Computed values

With r²SCAN, we obtain for RuMn$_3$Nb$_{12}$(1 0 0) (space group #221) an E$_{surf}$ of 2.43 J m⁻². Calculations on CoMnO2(BO3) (space group P21/c) with r2SCAN+U yield a calculated band gap of 1.29 eV. With r²SCAN, we obtain for SnBa$_2$GeO$_6$ (space group #164) an atomic volume of 15.5 Å³ per atom. With r²SCAN, we obtain for Sc$_2$B (space group #166) a largest atomic magnetic moment of 0.05 Bohr magnetons, a magnetisation μ$_{0M}$ of 0.00 T and an energy by which FM order is favored over the best competing order of -14 meV per magnetic atom. With r²SCAN, we obtain for AlCr$_2$Ti$_2$C$_3$ MAX phase a formation enthalpy of -0.57 eV/atom. With r2SCAN+rVV10, we obtain for MgHfSe3 (space group R-3) a G of 32 GPa and a Young's modulus E of 83 GPa. With r2SCAN+rVV10, we obtain for VSbP (space group #51) an atomic volume of 18.9 Å³ per atom. Calculations on Nb$_3$HfS$_2$ (space group #51) with r²SCAN yield a G of 45.8 GPa and a Young's modulus E of 113 GPa. Calculations on GaPdAg$_3$O$_4$ (space group #11) with r²SCAN yield a calculated density of 7.91 g/cc, a ΔE vs. competing phases of 27 meV/atom, a cohesive energy E$_c$ of 3.79 eV/atom and a Fermi-level density of states of 0.13 per eV per atom. Calculations on CoIrO3 (space group P-421m) with r2SCAN+U yield a largest atomic magnetic moment of 2.48 Bohr magnetons, a magnetisation μ$_{0M}$ of 0.02 T, an absolute spin polarisation at the Fermi level of 3 % and an energy by which FM order is favored over the best competing order of -105 meV per magnetic atom. Calculations on Ga$_2$InLaO$_6$ (space group #15) with r²SCAN yield a calculated band gap of 3.30 eV. Calculations on Tl$_2$Zr$_3$B$_4$(0001) (space group #164) with r²SCAN yield an E$_{surf}$ of 0.21 J m⁻². With r²SCAN, we obtain for Al4SiC2 (space group P3m1) a total magnetic moment per atom of 0.00 Bohr magnetons per atom. With HSE06, we obtain for AlZnAsTe (space group #160) a calculated band gap of 1.88 eV. With r²SCAN, we obtain for 3R-copper indium oxide a formation enthalpy of -1.33 eV/atom. Calculations on FeLuSi$_2$ (space group #63) with r²SCAN yield a bulk modulus B of 122 GPa. When AgNbO3 (Pbcm) is measured, the optical gap is 2.8 eV (roughly, at an unstated temperature, by optical absorption, on a polycrystal). With r²SCAN, we obtain for silver niobate (space group #148) a calculated min. direct gap of 2.76 eV. With HSE06 with spin-orbit coupling, we obtain for Ba2Ta4Se3S5 (space group Pm) a calculated band gap of 0.26 eV. Calculations on CoMnCr2Te6 (space group P-31m) with r²SCAN yield a total magnetic moment per atom of 1.03 Bohr magnetons per atom. With r²SCAN, we obtain for Cr$_3$CuS$_5$ (space group #33) a current spin polarization along the optimal direction of 0.00 %, a maximum altermagnetic spin splitting of 0.00 eV, a mean altermagnetic spin-splitting energy ⟨ΔE⟩ of 0.000 eV and an E(lowest non-altermagnetic order) − E(lowest altermagnetic order) of 0.0 meV per magnetic atom. Calculations on PdCoGe (space group #189) with r²SCAN yield an atomic volume of 13.7 Å³ per atom. With HSE06 fit to orders, we obtain for Cu$_5$O$_4$ (space group #10) (transition: Néel) a Weiss temperature θ from exchange constants fitted to HSE06 spin-configuration energies of -92 K. With r2SCAN+rVV10, we obtain for ZnAg$_2$GeTe$_4$ (space group #121) an atomic volume of 30.1 Å³ per atom. Calculations on Zr$_2$SBr$_2$ (space group #166) with r2SCAN+D4 yield a G of 27 GPa and a Young's modulus E of 68 GPa.